At the GGA-PBE level, CoCu intermetallic in P4/nmm, tetragonal shows a magnetic moment of 0.79 μB per atom.

According to PBE+U, rubidium ferrite (RbFeO<sub>2</sub>) in Pna2<sub>1</sub>, orthorhombic has a magnetic moment of 0.00 μB per atom.

According to GGA-PBE, ordered Ta<sub>0.5</sub>Nb<sub>0.5</sub>C in Cm, monoclinic (with the lattice vectors of TaNbN<sub>2</sub>) has a density of states within about 0.4 eV of the Fermi level of 0.317 states/eV per atom.

At the MACE-MPA-0 (machine-learned potential) level, ZrSiGe<sub>2</sub> in P3m1, trigonal shows a volume of 24.2 Å³ per atom.

In experiments on Cu2ZnSnS4 (I-4), the volume is 20.02 Å³/atom (293 K, diffraction). At the GGA-PBE level, Cu2ZnSnS4 in I-42m shows a volume of 20.5 Å³ per atom.

When unstrained SrTiO3 (cubic perovskite, Pm-3m) is measured, the highest zone-centre phonon is 546 cm⁻¹ (earlier experimental reports). At the rigid-ion Morse (force field) level, cubic SrTiO3 in Pm-3m (-1% biaxial strain in the (111) plane) (remark: without LO-TO splitting) shows a highest zone-center phonon of 718 cm⁻¹.

Measurements on Nb (Im-3m) find a bulk modulus of 171 GPa (isothermal, K' fixed at ultrasonic value, high-pressure X-ray diffraction). According to GFN1-xTB (tight binding), Nb in Im-3m has a bulk modulus of 101 GPa.

At the GGA-PBE level, ordered Mg<sub>0.875</sub>Cd<sub>0.125</sub>O in P2/m, monoclinic (with the lattice vectors of Mg<sub>7</sub>ZnO<sub>8</sub>) shows an electron effective mass of 0.37 electron masses.

According to r²SCAN, CeOTe in F-43m, cubic has a volume of 25.1 Å³ per atom.

According to SCAN, KYSn<sub>2</sub>O<sub>6</sub> (potassium yttrium tin oxide) in Fm-3m, cubic has an electron effective mass of 0.24 electron masses.

According to r²SCAN, ordered Ta<sub>0.5</sub>Nb<sub>0.5</sub>P in Imm2, orthorhombic (-2.4% (010) biaxial strain) has a lowest optical phonon at the zone centre (negative if imaginary) of 169.2 cm⁻¹.

At the RPBE level, SrAl<sub>2</sub>TiO<sub>6</sub> (strontium aluminum titanium oxide) in Imm2, orthorhombic (-3% (010) biaxial strain) shows a calculated band gap of 2.23 eV.

As measured, LiMnPO4 (olivine, Pnma) has a = 10.456 Å (powder XRD, on the paper's own axes). As measured, unstrained LiMnPO4 (Pnma) has a density of 3.4 g/cm³ (theoretical (crystallographic) density). At the GGA-PBEsol level, lithiophilite (lithium manganese(II) phosphate) (-1.5% uniaxial deformation along [001]) (remark: not the ground state) shows a lattice constant a of 10.44 Å, a lattice constant b of 6.093 Å, a lattice constant c of 4.649 Å, a density of 3.525 g/cm³, a mean distance to the nearest neighbour of 1.706 Å and a shortest distance from O to its first shell of neighbours of 1.532 Å.

At the GGA-PBE level, Ba<sub>4</sub>GeBr<sub>4</sub> in P-43m, cubic shows a volume of 47.0 Å³ per atom.

According to GGA-PBEsol, Hf<sub>5</sub>C<sub>5</sub>O<sub>2</sub> in C2/m, monoclinic (with the lattice vectors of Hf<sub>5</sub>N<sub>5</sub>O<sub>2</sub>) has a mean distance to the nearest neighbour of 1.916 Å and a mean distance from the C site to its first shell of neighbours of 2.118 Å.

At the PET-MAD-S 1.6 (machine-learned potential) level, InGa<sub>2</sub>AlSb<sub>4</sub> (indium gallium aluminum antimonide) in R3m, rhombohedral shows a shear modulus (Hill average) of 25.21 GPa, a Young's modulus (Hill average) of 64.08 GPa, an elastic constant C11 of 84.32 GPa, an elastic constant C12 of 29.22 GPa, an elastic constant C13 of 24.55 GPa and an elastic constant C33 of 94.20 GPa.